[PBEsol] CoGeNiSi (P21), (010) in-plane biaxial strain of -1.5%: DOS near EF (about ±0.2 eV) = 0.450 states/eV per atom, strain energy per atom = 5.046 meV/atom, ⟨σ∥⟩ (tension positive) = -4.604 GPa
[PBE+D3(BJ)] MoReS8W2 (Imm2), -3.6% [100] uniaxial strain, lateral dimensions fixed: DOS near EF (about ±0.4 eV) = 0.206 states/eV per atom, strain energy per atom = 16.27 meV/atom, uniaxial stress σ (positive in tension) = -8.919 GPa
[MACE-MPA-0 (machine-learned potential)] NbMoN2 (P-3m1), +2% uniaxial strain along [0001]: cell volume per atom = 10.6 Å³ per atom
[PET-OMat-S (machine-learned potential)] Ni2In-type Mn2Sn (P63/mmc), -1% uniaxial strain along [1-100]: cell volume per atom = 16.0 Å³ per atom [experiment: unstrained Mn2Sn (P63/mmc): volume 15.23 Å³/atom (diffraction)]
[PBEsol] anti-CdCl2-type dicesium oxide, (0001) in-plane biaxial strain of +1.2% (remark: without LO-TO splitting): top zone-centre optical mode = 280 1/cm
[PET-OMAD-S (machine-learned potential)] In3La (Pm-3m): arithmetic mean of the Voigt and Reuss shear moduli = 27.27 GPa, Young's modulus (Voigt–Reuss–Hill average) = 70.72 GPa, elastic stiffness constant C11 = 89.22 GPa, elastic stiffness constant C12 = 42.60 GPa, elastic stiffness constant C13 = 42.49 GPa, elastic stiffness constant C33 = 88.43 GPa
[PBE] Co17ErPr (R3m): lattice parameter a = 8.328 Å, unit cell dimension c = 12.12 Å
[PBE] C8Hf2Ta3V3 (Pm), (100) in-plane biaxial strain of +2%: cell volume per atom = 11.2 Å³ per atom
[PBEsol] Ag2As2Ce (P-3m1) (remark: doubtful: it includes the strain energy of another functional's geometry): heat of formation = -0.56 eV atom⁻¹
[GFN1-xTB (tight binding)] rutile TiO2 (P42/mnm), +4.5% uniaxial strain along [110], other dimensions held: calculated Eg (direct) = 1.495 eV [experiment: unstrained TiO2 (rutile, P42/mnm): smallest direct gap 3.2 eV]
[PET-OMat-S (machine-learned potential)] CdClCsI2 (Pmmm): bulk elastic modulus = 18 GPa
[BLYP+D3] BrI3Sn2 (P3m1): calculated Eg (direct) = 1.863 eV
[vdW-DF-C09] InF3 (Pm-3m): heat of formation = -2.45 eV atom⁻¹ [experiment: InF3 (R-3c): formation enthalpy -1189 kJ/mol]
[PBE] Al4PAs3 (Cm), on the lattice of Ga4PAs3: mean nearest-neighbor separation = 2.439 Å, average of the 4 shortest interatomic distances from the Al site = 2.462 Å
[MACE-MPA-0 (machine-learned potential)] HfNbO6Sr2 (P4/m): heat of formation = -3.21 eV atom⁻¹
[r²SCAN+rVV10] GeHgS2, 2D sheet (remark: doubtful): E_vac − E_VBM = 6.01 eV